Computed values

According to PBEsol, Zn2SeS (P-4m2) (+1% (001) biaxial strain) has a calculated lowest direct band-gap energy E_dir of 1.533 eV. According to HSE06@PBE, GaAlAsSb (R3m) (+1.5% strain applied along the [0001] axis) has a calculated energy band gap of 0.97 eV. According to PBEsol, hexagonal ErSi2 (-2% (0001) biaxial strain) has a (0001) out-of-plane strain of 2.369 %. At the PBE+D3(BJ) level, Janus SnSSe shows a C33 of 31.54 GPa and a C44 of 10.89 GPa. According to PET-MAD-S 1.6 (machine-learned potential), HfNbW2Mo2 intermetallic (Imm2) (remark: without LO-TO splitting) has a highest phonon wavenumber at q = 0 (without LO–TO splitting) of 319 cm⁻¹. According to r2SCAN, NaReO4 (I41/a) (on the lattice of AgReO4) has a K0 of 31 GPa. At the MACE-MPA-0+D3(BJ) (machine-learned potential) level, trigonal Cs3Sb2Br9 (P-3m1) (+1% uniaxial strain along [1-100]) shows a cell volume per atom of 38.1 Å^3/atom. In the lab, unstrained Cs3Sb2Br9 (P-3m1) shows a volume of 37.80 Å³/atom (diffraction). According to revPBE, LiCd3 (P63/mmc) (remark: doubtful) has a D(E) averaged from about 0.2 eV below to about 0.2 eV above EF of 0.293 states/eV per atom. According to SevenNet-l3i5 (machine-learned potential), LaAuAl intermetallic (P63/mmc) has a ΔEf of -0.73 eV per atom. According to PBEsol, AgCrWS4 (silver chromium tungsten sulfide) (P2/m) has a net spin moment of 0.22 Bohr magnetons per atom. According to HSE06, anatase TiO2 (at 4 GPa) has a calculated lowest direct band-gap energy E_dir of 3.938 eV. In experiments on TiO2 (anatase, I41/amd) at ambient pressure, the smallest direct gap is 3.98 eV (experiment quoted from earlier work). According to EAM (force field), Fe2CoNi intermetallic (P2/m) (+1% strain applied along the [010] axis) has a cell volume per atom of 11.5 Å^3/atom. At the MS2 level, CoCuAl intermetallic (F-43m) shows a D(E) averaged from about 0.2 eV below to about 0.2 eV above EF of 0.802 states/eV per atom and an avg. Fermi velocity vF of 3.159 10⁵ m/s. According to PET-MAD-S 1.6 (machine-learned potential), MgGeN2 (P3m1) (+1.6% (0001) biaxial strain) has a strain energy per atom of 6.106 meV atom⁻¹ and a mean in-plane normal stress in the tension-positive convention of 4.952 GPa. At the revPBE level, TiAgAl2 intermetallic (P4/mmm) (at 6 GPa) shows a D(E) averaged from about 0.2 eV below to about 0.2 eV above EF of 0.475 states/eV per atom and an avg. Fermi velocity vF of 4.611 10⁵ m/s. At the r2SCAN level, PbBe3O4 (lead beryllium oxide) (P-62c) shows a me* of 1.84 m₀.